Computed values

Compound, Symmetry, System, Method, Calculated bandgap energy [eV], lab value
BaN2, "I4/mmm, No. 139", -, hybrid DFT (HSE06), 0.0, -
wurtzite ZnTe, -, "+1.5% (10-10) biaxial strain, out-of-plane dimension fixed", optB88-vdW, 0.8, "ZnTe (P63mc): band gap 2.3 eV (nanostructure, micro-photoluminescence of single nanowires at room temperature)"
BaCuZnSn, "R3m, No. 160", using the BaCuZnAl cell parameters, DFT-PBEsol, 0.0, -
2H-WSe2, -, -, HISS, 1.6, band gap 1.2 eV (indirect)
CaPd2Al, "Pmmn, No. 59", -, HSE12s+SOC, 0.0, -
β-ErH2, Fm-3m, "+2% biaxial strain in the (110) plane, other dimensions held", LDA+U, 0.0, -
In2SbSe, "P4/mmm, No. 123", -, TM, 0.0, -
NaAuHPS4, "P1, No. 1", -, DD-r2SCANH, 4.6, -
Ba2NF, "R-3m, No. 166", -, hybrid DFT (HSE06), 1.9, -
HfSiC2, "P6_3mc, No. 186", -, DD-r2SCANH, 1.8, -
NaAuC2, C2/m, -, DSH+SOC, 2.4, -
VMo2AlN4, "P3m1, No. 156", -, hybrid DFT (HSE06), 0.0, -
cubic ZnO2, -, (001) plane strained biaxially by +3%, RS-DDH, 5.2, "ZnO2 (Pa-3): band gap 4.5 eV (nanostructure, optical measurement)"
Sn2SSeTe2, P3m1, +1% biaxial strain in the (0001) plane, r2SCAN-L, 0.0, -
fluorite CdF2, -, under uniaxial strain of -0.75% in the [111] direction, evGW@r2SCAN, 6.9, "unstrained CdF2 (cubic fluorite, Fm-3m): band gap 8.0 eV"
Al6As5Sb, P-4m2, -, B3PW91, 2.2, -
Zr2Pb2CGe3, "Pmm2, No. 25", -, DFT-PBEsol, 0.0, -
cubic Laves phase YNi2, -, with the same lattice as CmNi2, PBEsol+DMFT, 0.0, -
In3Al2P3Sb2, "R3m, No. 160", -, AM05, 0.0, -
MgPdCuSi, "F-43m, No. 216", -, hybrid DFT (HSE06), 0.0, -
Sb4SeTe5, C2/m, -, GW (G0W0@HSE06), 0.3, -
In2AlN3, "P3m1, No. 156", under uniaxial strain of -0.5% in the [0001] direction, N12, 0.5, -
GeSn2, "P3m1, No. 156", -, hybrid DFT (HSE06), 0.0, -
SrZn2GaGe, "Fmm2, No. 42", -, vdW-DF3-opt2, 0.0, -